First-principles data

Q: What does LDA give for La2TeSeH2 in P-6m2?
A: The computed smallest direct gap is 1.619 eV.

Q: What does GAM give for TaGeSi in Fdd2 (keeping the MoGeSi lattice)?
A: The computed band gap is 0.00 eV.
In the lab, unstrained TaGeSi (phase not stated) shows a band gap of 0 eV (metallic, no gap).

Task: estimate the BEEF-vdW result for LaAgZnAl2 in Imm2.
Answer: density of states within about 0.2 eV of the Fermi level 0.490 states/eV per atom

Q: What does r2SCAN0 give for Pb2CdTeO6 in Fm-3m?
A: The computed smallest direct gap is 4.769 eV.

Q: What does r2SCAN give for Ag2SnSb2 in R-3m (keeping the Au2SnSb2 lattice)?
A: The density of states within about 0.2 eV of the Fermi level is 0.459 states/eV per atom.

Q: What does PBEsol give for Ca2Sn4Se5S in Cmmm?
A: The mean distance from Se to its 6 nearest neighbours is 2.961 Å.

Task: estimate the PBEsol result for Zr4AuCu in Cmmm.
Answer: lowest optical phonon at the zone centre (negative if imaginary) 55.90 cm⁻¹

Q: What does LDA give for LaCo2Ge2 in I4/mmm?
A: The density of states within about 0.2 eV of the Fermi level is 0.907 states/eV per atom.

Task: estimate the r2SCAN result for Al3PNSb in P3m1 (remark: without LO-TO splitting).
Answer: highest zone-center phonon frequency 725 cm⁻¹

Q: What does r2SCAN give for CsReCl6 in R-3?
A: The density of states within about 0.2 eV of the Fermi level is 0.574 states/eV per atom, the spin polarisation near the Fermi level is 100 % and the largest spin moment on one atom is 1.410 μB.

Q: What does HSE06 give for cubic indium(III) nitride ((110) plane strained biaxially by -4.5%)?
A: The computed band gap is 0.51 eV.
In the lab, unstrained InN (zincblende, F-43m) shows a band gap of 0.61 eV (direct).

Q: What does r2SCAN give for MgCd3O4 in P-43m?
A: The density is 5.819 g/cm³, the mean distance to the nearest neighbour is 2.063 Å, the lattice constant a is 4.952 Å and the mean distance from the O site to its 4 nearest neighbours is 2.148 Å.

Q: What does PBEsol give for BaCaC4N4S4 in C2?
A: The transverse speed of sound in a polycrystal is 1.978 km/s and the elastic Debye temperature is 246.9 K.

Task: estimate the PBE0 result for SrBi2O6 in P-31m (at 6 GPa).
Answer: computed smallest direct gap 3.782 eV

Task: estimate the PBEsol result for BaMgAg2V2O8 in P-3.
Answer: lowest optical phonon at the zone centre (negative if imaginary) 31.82 cm⁻¹, mean electronic relative permittivity 4.759, long-wavelength refractive index (mean over directions) 2.182 and birefringence (extraordinary less ordinary index) -0.005

Task: estimate the PBEsol+DMFT result for CaFe2I6 in C2/m (on the lattice of PbFe2I6).
Answer: largest lasting moment of a d shell in the paramagnet 3.890 μB and largest instantaneous moment of a d shell 3.905 μB

Q: What does DD-r2SCANH give for dicopper oxide in Pn-3m (sheared by +4.5% between the [110] and [001] axes)?
A: The computed band gap is 1.75 eV.
Measurements on unstrained Cu2O (Pn-3m) find a band gap of 2.0 eV (bulk).

Task: estimate the vdW-DF3-opt1 result for sulphur in Cmcm (P = 8 GPa) (remark: doubtful: the gap is so narrow that the bands may be crossed or inverted).
Answer: computed band gap 0.06 eV
In experiments on S (native sulfur, Fddd) at ambient pressure, the band gap is 2.6 eV (approximate).

Q: What does OFR2 give for Lu2AuO2 in I4/mmm?
A: The density of states within about 0.2 eV of the Fermi level is 0.170 states/eV per atom.

Task: estimate the PBEsol result for Hf2WSi6 in C222 (remark: without LO-TO splitting).
Answer: highest zone-center phonon frequency 402 cm⁻¹

Task: estimate the PET-OMat-S (machine-learned potential) result for LaNi5Al2 in I4/mmm.
Answer: formation energy -0.38 eV per atom

Q: What does PET-OMat-S (machine-learned potential) give for wurtzite CdSe in P63mc (+0.5% biaxial strain in the (10-10) plane)?
A: The volume is 30.0 Å³ per atom.
As measured, unstrained CdSe (P63mc) has a volume of 28.05 Å³/atom (diffraction).

Task: estimate the PBEsol result for Be3CdSe2Te2 in R3m.
Answer: formation energy -0.47 eV per atom

Q: What does DSH give for cubic boron arsenide (P = 6 GPa)?
A: The computed smallest direct gap is 4.277 eV.
Experimentally, BAs (F-43m) at ambient pressure has a smallest direct gap of 4.12 eV (298 K, ellipsometry).